Formula & Space group & Case & Method & Remark & Result & experiment \\
\hline
SrRhIrGe$_{2}$ & I-4m2, No. 119 & +1.5% (110) biaxial strain & DFT (PBEsol) & - & density of states within about 0.2 eV of the Fermi level 0.283 states/eV per atom; energy relative to the unstrained cell 5.191 meV/atom; mean in-plane stress, positive in tension 3.003 GPa & - \\
Cu$_{3}$Se$_{2}$ & R32, No. 155 & under 8 GPa & DFT (LDA) & - & calculated band gap 0.00 eV & - \\
Cd$_{3}$Mg$_{3}$S$_{2}$Se$_{4}$ & P3m1, No. 156 & - & DFT (r2SCAN) & - & hole mass (harmonic mean over directions) 0.522 m_e & - \\
HfVSeTe$_{3}$ & Pm, No. 6 & - & rVV10 & - & bulk modulus 34 GPa & - \\
Y$_{2}$Zn$_{2}$Cu & C2/m, No. 12 & - & PBEsol+SOC & - & density of states within about 0.2 eV of the Fermi level 0.774 states/eV per atom & - \\
MoIr & Pnma, No. 62 & -1% uniaxial strain parallel to [001] & DFT (r2SCAN) & - & volume 14.7 Å³/atom & unstrained MoIr (Pmma): volume = 14.64 Å³/atom (diffraction) \\
Rb$_{2}$ZnH$_{4}$ & I4/mmm, No. 139 & - & DFT (PBEsol) & - & shear modulus (Hill average) 13.81 GPa; Young's modulus (Hill average) 33.54 GPa; elastic constant C11 43.14 GPa; elastic constant C12 17.38 GPa; elastic constant C13 8.84 GPa & - \\
CaCuBi & Pnma, No. 62 & - & SOGGA & without LO-TO splitting & highest zone-center phonon 213 cm-1 & - \\
Fe$_{4}$IrCoSi$_{2}$ & P-4m2, No. 115 & - & PBEsol+DMFT & - & largest lasting moment of a d shell in the paramagnet 2.488 μB; largest instantaneous moment of a d shell 2.711 μB & - \\
Sr$_{2}$GeS$_{3}$ & C2/c, No. 15 & - & WC & - & hole mass (harmonic mean over directions) 1.012 m_e & - \\
MnBPb & P2$_{1}$/m, No. 11 & - & optPBE-vdW & doubtful: it includes the strain energy of another functional's geometry & formation energy 0.32 eV/atom & - \\
Sc$_{8}$AsP$_{5}$Se$_{2}$ & Immm, No. 71 & - & SevenNet-l3i5 (machine-learned potential) & without LO-TO splitting & highest zone-center phonon 298 cm-1 & - \\